With PET-OMat-S (machine-learned potential), we obtain for CuGaSi [F4̄3m] a polycrystalline longitudinal sound velocity of 4.280 km s⁻¹, a transverse sound velocity vt of the polycrystalline aggregate of 1.520 km s⁻¹ and a θD^el of 203.2 K.

Calculations on ε-cobalt monosilicide with r2SCAN meta-GGA yield a polycrystalline longitudinal sound velocity of 7.842 km s⁻¹, a transverse sound velocity vt of the polycrystalline aggregate of 4.392 km s⁻¹ and a θD^el of 664.2 K. Experiment gives it a Debye temperature of 625 K (single crystal, from elastic constants, from measured low-temperature elastic constants).

Calculations on LiCa2In [Fm-3m] with MACE-MPA-0 (machine-learned potential) yield a polycrystalline longitudinal sound velocity of 4.142 km s⁻¹, a transverse sound velocity vt of the polycrystalline aggregate of 2.506 km s⁻¹ and a θD^el of 267.7 K.

With DFT-LDA, we obtain for cubic titanium disulfide [Fd3̄m] a polycrystalline longitudinal sound velocity of 5.593 km s⁻¹, a transverse sound velocity vt of the polycrystalline aggregate of 3.153 km s⁻¹ and a θD^el of 399.0 K. When TiS2 (P-3m1) is measured, the Debye temperature is 234 K (calorimetric, from T^3 term, counting one atom per mole, low-temperature heat capacity).

With MACE-MPA-0 (machine-learned potential), we obtain for Cu3Ni [Pm-3m] a polycrystalline longitudinal sound velocity of 4.891 km s⁻¹, a transverse sound velocity vt of the polycrystalline aggregate of 2.477 km s⁻¹ and a θD^el of 363.9 K.

Calculations on Li₂LaGa [Fm3̄m] with MACE-MPA-0 (machine-learned potential) yield a polycrystalline longitudinal sound velocity of 4.415 km s⁻¹, a transverse sound velocity vt of the polycrystalline aggregate of 2.453 km s⁻¹ and a θD^el of 298.2 K.

Calculations on rock-salt ScN [Fm-3m] with DFT-LDA yield a polycrystalline longitudinal sound velocity of 9.974 km s⁻¹, a transverse sound velocity vt of the polycrystalline aggregate of 6.170 km s⁻¹ and a θD^el of 914.5 K. In experiments on it, the Debye temperature is 721 K.

With vdW-DF-cx, we obtain for NaIn3 [Pm-3m] a polycrystalline longitudinal sound velocity of 2.897 km s⁻¹, a transverse sound velocity vt of the polycrystalline aggregate of 1.498 km s⁻¹ and a θD^el of 170.3 K.

With PET-OMAD-S (machine-learned potential), we obtain for AuZn₃ [Pm3̄m] a polycrystalline longitudinal sound velocity of 3.681 km s⁻¹, a transverse sound velocity vt of the polycrystalline aggregate of 1.436 km s⁻¹ and a θD^el of 198.7 K.

With SevenNet-0 (machine-learned potential), we obtain for NbMo [Pm-3m] a polycrystalline longitudinal sound velocity of 5.437 km s⁻¹, a transverse sound velocity vt of the polycrystalline aggregate of 1.960 km s⁻¹ and a θD^el of 257.7 K. As measured, Nb0.5Mo0.5 (alloy, bcc, Im-3m) has a Debye temperature of 380 K (calorimetric).

Calculations on Hf₃NbC₄ [Pm3̄m] with MACE-MPA-0 (machine-learned potential) yield a polycrystalline longitudinal sound velocity of 7.043 km s⁻¹, a transverse sound velocity vt of the polycrystalline aggregate of 4.222 km s⁻¹ and a θD^el of 602.9 K.

With SevenNet-l3i5 (machine-learned potential), we obtain for Rb2WCl6 [Fm-3m] (on the lattice of Cs2WCl6) a polycrystalline longitudinal sound velocity of 1.724 km s⁻¹, a transverse sound velocity vt of the polycrystalline aggregate of 0.881 km s⁻¹ and a θD^el of 91.72 K.